Simulation summary

Mn6SnBi (space group P-6m2); DFT (LDA); density of states within about 0.2 eV of the Fermi level 1.010 states/eV per atom; spin polarisation near the Fermi level -3.45 %; largest spin moment on one atom 2.123 μB
hcp Ru (space group P63/mmc), -3.6% biaxial strain in the (11-20) plane; WC; lowest optical phonon at the zone centre (negative if imaginary) 220.5 cm⁻¹
K2NiF4-type Sr2MnO4; DFT-PBEsol; volume 12.5 Å³/atom; vs experiment: volume = 12.80 Å³/atom (diffraction)
TiCrCN (space group R3m), using the TiMoCN cell parameters; DFT-PBE; net magnetic moment 0.56 μB/atom
Lu4OsFe6Ge6 (space group Im-3m); DFT-PBE; net magnetic moment 0.46 μB/atom
tetragonal WSi2; DFT-PBE; formation energy -0.34 eV/atom; vs experiment: formation enthalpy = -93.5 kJ/mol (298 K)
RuCu (space group C2/m); DFT-PBE; density of states within about 0.2 eV of the Fermi level 0.851 states/eV per atom; mean Fermi velocity 3.251 10⁵ m/s
InGaO3 (space group R32), +1% biaxial strain in the (0001) plane; PET-OMat-S (machine-learned potential); volume 11.8 Å³/atom; vs experiment: unstrained InGaO3 (P63/mmc): volume = 11.42 Å³/atom (diffraction)
MoMn4SiC (space group Cmc21); DFT-PBE; calculated gap between filled and empty bands at the mesh's k-points, which can be wider than the band gap (0 if under 0.1 eV) 0.00 eV
PbFe2O4 (space group Ama2); MACE-MPA-0 (machine-learned potential) (remark: not the ground state); volume 16.7 Å³/atom
Ba3Zr3Sn2C2 (space group P-4m2); PET-MAD-S 1.6 (machine-learned potential); volume 25.9 Å³/atom
PtAgCuAl (space group Pmmm), P = 3 GPa; DFT-PBEsol; density of states within about 0.2 eV of the Fermi level 0.366 states/eV per atom; mean Fermi velocity 7.101 10⁵ m/s
fluorite-type SrCl2; r2SCAN+D3(BJ)-ATM; volume 28.1 Å³/atom; vs experiment: volume = 28.30 Å³/atom (diffraction)
zinc-blende CdS (space group F-43m), [001] axis strained uniaxially by -1.5%; PBEsol+D3(BJ); calculated band gap 1.22 eV; vs experiment: unstrained CdS (cubic, F-43m): band gap = 2.5 eV (298 K)
CdHgPBr (space group Pmm2), +1% uniaxial strain along [010]; MACE-MPA-0 (machine-learned potential) (remark: without LO-TO splitting); highest zone-center phonon frequency 353 cm-1
KBiSn2O6 (space group C2/m); r2SCAN+D3(BJ) (remark: without LO-TO splitting); highest zone-center phonon frequency 743 cm-1
ZrS3 (space group P21/m), (001) plane strained biaxially by +2%; GFN1-xTB (tight binding) (remark: doubtful: it relaxed to a cell whose proportions differ from the given one's by over 8%); energy relative to the unstrained cell 5.014 meV/atom; mean in-plane stress, positive in tension 2.036 GPa
Ti2TaCo6Pt3 (space group Pmm2); PET-OMat-S (machine-learned potential); shear modulus (Hill average) 118.2 GPa; Young's modulus (Hill average) 296.3 GPa; Poisson's ratio (Hill average) 0.253; longitudinal speed of sound in a polycrystal 5.263 km/s; transverse speed of sound in a polycrystal 3.027 km/s; elastic Debye temperature 425.3 K
O3-NaRhO2 (space group R-3m); GW (G₀W₀@PBE); calculated smallest direct gap 2.689 eV; vs experiment: band gap = 1.8 eV (298 K, UV-vis diffuse reflectance)
2H-WSe2; GFN1-xTB (tight binding); mean electron effective mass 0.56 m_e
FePdAsCl (space group Pmm2), using the FeNiAsCl cell parameters; rev-vdW-DF2; net magnetic moment 0.70 μB/atom
monoclinic double perovskite Ba2NdNbO6 (space group C2/m); DFT-PBEsol; calculated band gap 0.54 eV; vs experiment: Ba2NdNbO6 (C2/m): band gap = 3.9 eV (nanostructure, UV-visible absorption)
CsCrP2Se7 (space group C2); DFT (LDA); largest spin moment on one atom 2.647 μB
Ca2SiCO6 (space group R32), +1.2% biaxial strain in the (0001) plane; DFT-PBE; volume 13.7 Å³/atom
WMoSe4 (space group P-6m2), -1.2% biaxial strain in the (0001) plane; r2SCANh; calculated band gap 1.38 eV; vs experiment: Mo0.5W0.5Se2 (monolayer, P63/mmc): optical gap = 1.63 eV (monolayer, 12 K, photoluminescence)
BaCo2CN (space group Fmmm); MACE-MPA-0 (machine-learned potential); lowest optical phonon at the zone centre (negative if imaginary) -27.19 cm⁻¹
Na4Li2Co3O6 (space group C2/c); PBE+U; lattice constant a 11.69 Å; lattice constant b 12.27 Å; lattice constant c 6.064 Å; β of the conventional cell 119.9 °
ZnSiPSb (space group Pmm2); PET-OMat-S (machine-learned potential); lowest optical phonon at the zone centre (negative if imaginary) 76.16 cm⁻¹
Ga3Al4P2As5 (space group Cm), (010) plane strained biaxially by -1%; PET-OMat-S (machine-learned potential); volume 22.5 Å³/atom
NaNbO3 (space group R3m), (11-20) plane strained biaxially by +3.6%; GW (G₀W₀@PBE); calculated smallest direct gap 4.895 eV; vs experiment: unstrained NaNbO3 (Pbcm): smallest direct gap = 4.45 eV (295 K, spectroscopic ellipsometry)
Zn7SSe6 (space group Imm2), [100] axis strained uniaxially by +2.4%; DFT-PBEsol; volume 22.1 Å³/atom
SnSiO4 (space group C2221); DFT-PBEsol; mean electron effective mass 0.54 m_e